Simulation summary

Al2GaNP2 [Imm2], at 3 GPa
functional: r²SCAN
volume per atom: 16.3 Å³ per atom

Hf6In3Nb2V [Cmmm]
functional: optPBE-vdW
volume per atom: 20.8 Å³ per atom

AsNbP [C2/m]
functional: SOGGA
volume per atom: 16.5 Å³ per atom

HgSSe2Zn2 [Cm]
functional: r²SCAN+D3(BJ)-ATM
volume per atom: 23.3 Å³ per atom

KN3 [R-3m]
functional: GGA-PBEsol
volume per atom: 20.0 Å³ per atom
measured: KN3 (I4/mcm): volume 16.62 Å³/atom (diffraction)

AlLaMgPb2 [P3m1]
functional: HSE
volume per atom: 29.1 Å³ per atom

Cu2CdSiSTe3 [Cm]
functional: r²SCAN
volume per atom: 25.5 Å³ per atom

CGaTa2 MAX phase, biaxially strained by -1.2% in the (0001) plane
functional: SevenNet-l3i5 (machine-learned potential)
volume per atom: 14.3 Å³ per atom

AlSiCN [P3m1]
functional: GGA-PBEsol
volume per atom: 10.4 Å³ per atom

Ca3F8Pb [Pm-3m]
functional: PET-OMAD-S (machine-learned potential)
volume per atom: 14.2 Å³ per atom

rhombohedral As2Te3, uniaxially strained by -4.5% along [0001]
functional: rVV10
volume per atom: 29.0 Å³ per atom
measured: unstrained As2Te3 (C2/m): volume 28.45 Å³/atom (diffraction)

Ba4InSb4Tl3 [Cm]
functional: PET-OMat-S (machine-learned potential)
volume per atom: 39.9 Å³ per atom

InTaF6 [R-3]
functional: r²SCAN
volume per atom: 25.7 Å³ per atom

BaZrCo2 [P4/mmm]
functional: HSE12s
remark: doubtful
volume per atom: 23.0 Å³ per atom

ScTe [P63/mmc], at 1.5 GPa
functional: LDA
volume per atom: 23.1 Å³ per atom
measured: ScTe (P63/mmc) at ambient pressure: volume 24.71 Å³/atom (293 K, diffraction)

B6NP5 [P3m1]
functional: GFN1-xTB (tight binding)
volume per atom: 11.0 Å³ per atom